How well do first-principles methods describe Na2C2 (I41/acd)?

### Density
| source | value | notes |
|---|---|---|
| GGA-PBE | 1.601 g/cm³ | calculated |
| GGA-PBEsol | 1.649 g/cm³ | calculated |
| r²SCAN | 1.64 g/cm³ | calculated |
| experiment | 1.6 g/cm³ | X-ray |
| experiment | 1.58 g/cm³ | 288 K |
| experiment | 1.575 g/cm³ | tetragonal |

### Lattice constant a
| source | value | notes |
|---|---|---|
| r²SCAN | 6.712 Å | calculated |
| GGA-PBEsol | 6.718 Å | calculated |
| GGA-PBE | 6.763 Å | calculated |
| experiment | 6.551 Å | diffraction |